Calculated properties

cubic Na2Rh (No. 225) by DFT-r2SCAN -> V/N 25.8 A^3/atom
orthorhombic AgYGaSn (No. 47) by DFT (LDA) -> V/N 20.2 A^3/atom
tetragonal CuMnSb (No. 129) by MACE-MPA-0 (machine-learned potential) -> V/N 17.5 A^3/atom
tetragonal Al3P2As (No. 119), (110) in-plane biaxial strain of +0.5% by PET-OMat-S (machine-learned potential) -> V/N 21.8 A^3/atom
spinel CuGa2O4 (Fd-3m) by rVV10 -> V/N 10.9 A^3/atom
HfPtSi (Imm2) by DFT-PBEsol -> V/N 16.2 A^3/atom; vs measured: HfPtSi (Pnma): volume 15.91 Å³/atom (diffraction)
orthorhombic MgLaPdSi2 (No. 22) by WC -> V/N 19.1 A^3/atom
tetragonal Cr2Ga (No. 139) by GAM -> V/N 12.4 A^3/atom